DFT results

CuSrSeF (P4/nmm), ε_biax = +1.5% in the (001) plane by RS-DDH => calculated band-gap energy 2.54 eV; vs observed: CuSrSeF (P4/nmm): band gap = 2.8 eV (film, UV-vis-NIR optical transmission)
NiCs2Br5 (P4/mmm) by r2SCAN+rVV10 => formation energy -1.48 eV per atom